Simulation summary

When InPbSb (space group P63mc) is calculated with WC (remark: doubtful), the DOS within ~0.2 eV of EF is 0.377 states/eV per atom.
When C3NbVW (space group Amm2) is calculated with HISS, the DOS within ~0.2 eV of EF is 0.301 states/eV per atom.
We ran LDA on Co5Nb (space group Cmmm) and found that its DOS within ~0.2 eV of EF is 1.212 states/eV per atom, its spin polarisation in the vicinity of the Fermi level is -36.41 % and its maximum atom-resolved spin moment is 1.164 μ_B.
We ran r2SCAN on SnTiW2 (space group Ama2) and found that its DOS within ~0.2 eV of EF is 0.368 states/eV per atom.
We ran MS1 on ScZr4NbSi4 (space group P4/m) and found that its DOS within ~0.2 eV of EF is 0.725 states/eV per atom.
We ran MS0 on Ba2PdSr3 (space group Immm) ((001) plane strained biaxially by -0.8%) and found that its DOS within ~0.2 eV of EF is 0.899 states/eV per atom, its energy difference ΔE with respect to the unstrained lattice is 0.793 meV per atom and its direction-averaged in-plane stress σip (positive for tension) is -0.252 GPa.
When face-centered cubic Ir (+1.6% [110] uniaxial strain) is calculated with r2SCAN, the DOS within ~0.2 eV of EF is 0.894 states/eV per atom, the average vF is 8.028 10⁵ m/s, the intraband plasma frequency ωp (isotropic average) is 10.72 eV, the direction-averaged ρλ is 3.733 10⁻¹⁶ Ω m², the energy difference ΔE with respect to the unstrained lattice is 6.492 meV per atom and the axial stress under uniaxial loading (tensile positive) is 9.025 GPa. Experimentally, Ir (Fm-3m) has a product of resistivity and mean free path of 3.8 10⁻¹⁶ Ω m² (film, 295 K, by Fuchs' model, Fuchs-Sondheimer fit of resistivity against thickness).
We ran HSE06 on Mg3TiPd4 (space group P4/mmm) (remark: doubtful) and found that its DOS within ~0.2 eV of EF is 0.360 states/eV per atom.